First-principles data

At the WC level, cubic ZnS (ε_[110] = +3%, uniaxial) shows a volume of 19.9 Å³ per atom. Experimentally, unstrained ZnS (F-43m) has a volume of 19.09 Å³/atom (diffraction).
According to vdW-DF3-opt1, tetragonal BaMgBiH (P4/nmm) has a volume of 25.5 Å³ per atom.
According to DFT-r2SCAN, tetragonal CuBS$_2$ (I$\bar{4}$2d) (ε_[110] = +1%, uniaxial) has a volume of 14.1 Å³ per atom.
According to r²SCAN+SOC, TaWRu4Ag2 (C2/m) has a volume of 14.9 Å³ per atom.
At the DFT-r2SCAN level, cubic Ti$_3$PbB (Pm$\bar{3}$m) shows a volume of 16.3 Å³ per atom.
At the DFT-r2SCAN level, Ge7Si (R3m) shows a volume of 22.4 Å³ per atom.
According to DFT-r2SCAN, Lu2PtPd (Fm-3m) has a volume of 19.9 Å³ per atom.
According to r²SCAN-L, cubic TiO$_2$ (Fd$\bar{3}$m) has a volume of 24.4 Å³ per atom. When TiO2 (P42/mnm) is measured, the volume is 10.39 Å³/atom (diffraction).
At the rVV10 level, orthorhombic PSF$_3$ (Pmn2$_1$) (at 1.5 gigapascals) shows a volume of 16.4 Å³ per atom.
At the DFT-HSE06 level, rhombohedral B$_3$GaAlSb$_5$ (R3m) shows a volume of 22.1 Å³ per atom.
According to MS1, rhombohedral Ti$_2$CSb (R$\bar{3}$m) has a volume of 15.1 Å³ per atom.
At the HSE06+D3(BJ) level, HfZr4S3Se7 (P3m1) shows a volume of 23.0 Å³ per atom.
At the DFT-PBEsol level, hexagonal Pd2Ge (P-62m) (-1% biaxial strain in the (0001) plane) shows a volume of 14.7 Å³ per atom.
According to MS1, orthorhombic FrAuS (Cmcm) has a volume of 40.0 Å³ per atom.
At the rigid-ion Morse (force field) level, Ba4Zr3O10 (I4/mmm) shows a volume of 15.7 Å³ per atom.
At the DFT-PBEsol level, tetragonal BaPtGaSn$_2$ (I4mm) shows a volume of 24.6 Å³ per atom.
At the r²SCAN+D3(BJ) level, rhombohedral In$_3$Al$_2$Sb$_3$As$_2$ (R3m) shows a volume of 29.7 Å³ per atom.
At the r²SCAN+rVV10 level, monoclinic Ba$_2$SnI$_6$ (C2/m) shows a volume of 45.9 Å³ per atom.
According to DFT-PBEsol, cubic LaY$_3$ (Pm$\bar{3}$m) has a volume of 31.9 Å³ per atom.
At the MACE-MPA-0 (machine-learned potential) level, tetragonal Cu$_4$P (I4/m) shows a volume of 12.1 Å³ per atom.
According to DFT-PBEsol, orthorhombic TiGaSi (Cmcm) ((001) plane strained biaxially by -1.2%) has a volume of 14.4 Å³ per atom.
At the HISS level, cubic ScNi$_5$ (F$\bar{4}$3m) ((111) plane strained biaxially by +1.6%) shows a volume of 12.2 Å³ per atom. Experimentally, unstrained ScNi5 (P6/mmm) has a volume of 12.34 Å³/atom (diffraction).
According to SCAN+rVV10, Pt (Fm-3m) (+1% uniaxial strain along [111]) has a volume of 14.8 Å³ per atom. Experiment gives unstrained Pt (Fm-3m) a volume of 15.09 Å³/atom (diffraction).
At the PET-OMat-S (machine-learned potential) level, trigonal In$_4$N$_2$PAs (P3m1) shows a volume of 21.6 Å³ per atom.
At the DFT-PBEsol level, SrMgPdSn2 (F222) shows a volume of 24.3 Å³ per atom.
According to r²SCAN+SOC, monoclinic Ag$_2$HgGeSe$_3$Te (Cm) has a volume of 27.8 Å³ per atom.
According to BEEF-vdW, CuC2NH2Br (P-1) has a volume of 15.2 Å³ per atom. In the lab, it shows a volume of 13.89 Å³/atom (120 K, diffraction).
According to DFT-r2SCAN, rhombohedral Ga$_2$Sc$_2$AlN$_5$ (R3m) (at 12 gigapascals) has a volume of 9.5 Å³ per atom.
At the DFT-r2SCAN level, rhombohedral SrPd$_2$In (R$\bar{3}$m) shows a volume of 24.0 Å³ per atom.
According to HISS, orthorhombic Fe$_2$Zn$_2$OS$_3$ (C222) has a volume of 17.7 Å³ per atom.
According to DFT-HSE06, hexagonal BaCdPb (P6$_3$/mmc) has a volume of 36.0 Å³ per atom.
At the DFT-r2SCAN level, Zr4RuCu (Cmmm) (-0.5% biaxial strain in the (100) plane) shows a volume of 19.1 Å³ per atom.